Q: What does PET-MAD-S 1.6 (machine-learned potential) give for BaAg2InSe4 in I-42m, #121?
A: The volume is 27.5 Å³ per atom.

Q: What does r2SCAN give for V_{S} (q = 0) (site 2 of 4) in Zn6S4SeTe in Cm, #8 (vs. pure elements, 36 atoms/cell)?
A: The formation energy is 4.24 eV.

Q: What does BLYP give for Mn_{Cr} in Cr2Rh in Fd-3m, #227 (substituted fraction x = 1/16)?
A: The density of states within about 0.4 eV of the Fermi level is 0.927 states/eV per atom.

Q: What does PBEsol give for V_{Ni} (q = 0) (site 4 of 4) in Fe2Ni9Zn in P4/mmm, #123 (48-atom host supercell)?
A: The density of states within about 0.4 eV of the Fermi level is 0.873 states/eV per atom, the spin polarisation near the Fermi level is -43.13 %, the net spin moment of the cell is 39.88 μB and the largest spin moment on one atom is 2.832 μB.

Q: What does HSE06 give for the (001) face of ScCrO3 in Pnma, #62 (7.5 Å thin film) (remark: not the ground state)?
A: The ionization energy is 6.19 eV.

Q: What does vdW-DF2 give for SrMgSi4 in P6/mmm?
A: The density of states within about 0.4 eV of the Fermi level is 0.449 states/eV per atom.

When PbTe (Fm-3m) is measured, the volume is 33.36 Å³/atom (120 K, diffraction).
Task: estimate the PBEsol result for rock-salt PbTe in Fm-3m, #225.
Answer: volume 33.4 Å³ per atom

Task: estimate the LDA result for V_{O} (q = 0) (site 4 of 4) in ordered ScTa0.5Nb0.5O4 in P2, #3 (vs. pure elements, 24 atoms/cell) (remark: doubtful: it includes the strain energy of another functional's geometry).
Answer: formation energy 7.53 eV

Task: estimate the r2SCAN result for a neutral Sb vacancy in Sr4Sb3 in I-43d (28-atom cell, Sr-rich).
Answer: formation energy -2.25 eV

Q: What does PBEsol give for SrPd3Au2 in P6/mmm?
A: The density of states within about 0.4 eV of the Fermi level is 0.591 states/eV per atom.

Q: What does r2SCAN give for the (110) face of IrIn3 in Pnma, #62 (8.3 Å thin film)?
A: The density of states within about 0.2 eV of the Fermi level is 0.388 states/eV per atom.

Task: estimate the PBEsol result for Hf_{Cu} in 3R-ScCuO2 (substituted fraction x = 1/7).
Answer: substitution energy -0.44 eV